First-principles data

- LaCuOSe in P4/nmm: GW (G0W0 from r²SCAN) theoretical direct gap E$_{g}$^dir 2.82 eV, theoretical band gap including spin-orbit coupling 2.77 eV, theoretical smallest direct gap including spin–orbit coupling (SOC) 2.77 eV; vs lab value: band gap 2.8 eV (powder, diffuse reflectance absorption edge)
- Cs$_{3}$Cu$_{2}$I$_{5}$ (cesium copper iodide) in Pnma, #62, structure from r2SCAN with the rVV10 vdW correction: G0W0 from r²SCAN, plus r²SCAN's shift by spin-orbit coupling theoretical direct gap E$_{g}$^dir 4.52 eV; vs lab value: optical gap 4.25 eV (as the lowest-energy peak, at 10 K, by photoluminescence excitation spectroscopy, on a single crystal)
- Pb$_{2}$ZrTiO$_{6}$ (lead zirconium titanium oxide) in I4mm, #107: GW (G0W0 from r²SCAN) theoretical direct gap E$_{g}$^dir 4.20 eV, theoretical band gap including spin-orbit coupling 3.62 eV, theoretical smallest direct gap including spin–orbit coupling (SOC) 4.02 eV
- marcasite-type FeSe2 in Pnnm: GW (G0W0 from r²SCAN) theoretical direct gap E$_{g}$^dir 1.32 eV, QP weight at the VBM 0.71, quasiparticle weight at the conduction band minimum 0.67, theoretical band gap including spin-orbit coupling 0.88 eV, theoretical smallest direct gap including spin–orbit coupling (SOC) 1.34 eV; vs lab value: band gap 1.0 eV (orthorhombic)
- PuNF in R-3m: r2SCAN meta-GGA theoretical direct gap E$_{g}$^dir 0.62 eV
- RbCl$_{2}$F$_{8}$ in C2/m, #12: HSE06 hybrid DFT theoretical direct gap E$_{g}$^dir 0.76 eV
- CsLu$_{7}$S$_{11}$ (cesium lutetium sulfide) in Cmce, #64, structure from r2SCAN with the rVV10 vdW correction: G0W0 from HSE06 theoretical direct gap E$_{g}$^dir 3.74 eV
- Rb$_{3}$CePu$_{2}$S$_{6}$ (rubidium cerium plutonium sulfide) in C2/m, #12: HSE06 hybrid DFT theoretical direct gap E$_{g}$^dir 2.61 eV
- Cu$_{2}$ZnSiSe$_{2}$S$_{2}$ in Fmm2, #42: GW (G0W0 from r²SCAN) theoretical direct gap E$_{g}$^dir 2.07 eV, theoretical band gap including spin-orbit coupling 2.06 eV, theoretical smallest direct gap including spin–orbit coupling (SOC) 2.06 eV
- Ag2HgSiSe4 in I-42m: GW (G0W0 from r²SCAN) theoretical direct gap E$_{g}$^dir 1.06 eV, theoretical band gap including spin-orbit coupling 0.99 eV, theoretical smallest direct gap including spin–orbit coupling (SOC) 1.01 eV
- Rb2LaUSe4 in P2/m: HSE06 hybrid DFT theoretical direct gap E$_{g}$^dir 1.15 eV
- Rb3Ce3HfS8 in R-3m: HSE06 hybrid DFT theoretical direct gap E$_{g}$^dir 2.69 eV
- Cu$_{2}$Ga$_{2}$TeS$_{3}$ in C2, #5: GW (G0W0 from r²SCAN) theoretical direct gap E$_{g}$^dir 1.76 eV, theoretical band gap including spin-orbit coupling 1.75 eV, theoretical smallest direct gap including spin–orbit coupling (SOC) 1.75 eV
- Li$_{2}$CeBiS$_{4}$ (lithium cerium bismuth sulfide) in P2/m, #10: HSE06 hybrid DFT theoretical direct gap E$_{g}$^dir 2.84 eV
- (In$_{x}$Sc$_{1-x}$)$_{2}$O$_{3}$ (x = 0.625) in Ia$\bar{3}$, #206, random alloy: HSE06 hybrid DFT theoretical direct gap E$_{g}$^dir 3.80 eV, theoretical bowing parameter b of the energy gap -0.09 eV
- CsYb$_{2}$F$_{7}$ (cesium ytterbium fluoride) in Cmmm, #65: HSE06 hybrid DFT theoretical direct gap E$_{g}$^dir 6.50 eV